Simulation summary

According to optB88-vdW, a sheet of TaS2 (R-3m, no. 166) (2 layers) has a work function of 5.23 eV. As measured, TaS2 (P63/mmc) has a work function of 5.6 eV.
According to PBEsol, the (11-20) face of CoNiGe2Si2 (R-3m, no. 166) (7.7 Å film) has a work function of 4.92 eV.
According to PBE, the (100) surface of CoPdGe2 (Pmn21) (10.2 Å film) has a work function of 4.46 eV.
According to PBEsol, the (100) face of NbAs (I41md, no. 109) (6.9 Å film) has a work function of 4.63 eV.